Computed values

When In3Y (Pm-3m) is measured, the volume is 24.33 Å³/atom (diffraction). AuCu3-type In3Y (Pm-3m) was studied in rSCAN, where its atomic volume equals 24.4 Å^3/atom.
As measured, unstrained GaS (P63/mmc) has a volume of 21.57 Å³/atom (diffraction). Within SevenNet-0+D3(BJ) (machine-learned potential), GaS (R-3m) (under biaxial strain of +2.4% in the (0001) plane) is found to have an atomic volume of 22.6 Å^3/atom.
S2MoO9 (Cmmm) was studied in PW91, where its atomic volume equals 11.7 Å^3/atom.
As measured, S (Fddd) has a volume of 25.52 Å³/atom (diffraction). S (Pm-3m) was studied in GGA-PBEsol, where its atomic volume equals 16.4 Å^3/atom.
Within r2SCAN+rVV10+SOC, ZnSnS2 (P-6m2) is found to have an atomic volume of 27.2 Å^3/atom.
When unstrained In2Zn3S6 (P3m1) is measured, the volume is 22.29 Å³/atom (diffraction). Within r2SCAN+D3(BJ), In2Zn3S6 (P3m1) (under uniaxial strain of +0.75% in the [1-100] direction) is found to have an atomic volume of 21.3 Å^3/atom.
Experiment gives AlV2O4 (Fd-3m) a volume of 9.82 Å³/atom (diffraction). Within LDA, spinel AlV2O4 (Fd-3m) is found to have an atomic volume of 9.3 Å^3/atom.
Within MACE-MPA-0 (machine-learned potential), Zr2Cd (I4/mmm) is found to have an atomic volume of 22.5 Å^3/atom.
Within RPBE, TiNi2Al (Fm-3m) is found to have an atomic volume of 13.2 Å^3/atom.
Al2Ti4CN (P-3m1) was studied in PET-OMat-S (machine-learned potential), where its atomic volume equals 13.6 Å^3/atom.
Sr3Hf2ZrO9 (P-3m1) was studied in SevenNet-0 (machine-learned potential), where its atomic volume equals 14.4 Å^3/atom.
In8CdNi (C222) was studied in PET-OMat-S (machine-learned potential), where its atomic volume equals 25.6 Å^3/atom.
Within GGA-PBE, TaV2C3 (P-6m2) is found to have an atomic volume of 11.6 Å^3/atom.
Within GGA-PBE, TiZrN2 (P-6m2) is found to have an atomic volume of 10.9 Å^3/atom.
Within GGA-PBE, PbGe2Se3 (P-3m1) is found to have an atomic volume of 25.0 Å^3/atom.
Within PET-MAD-S 1.6 (machine-learned potential), MoTi3Si3Ge (Pm) (under biaxial strain of +3% in the (001) plane) is found to have an atomic volume of 15.3 Å^3/atom.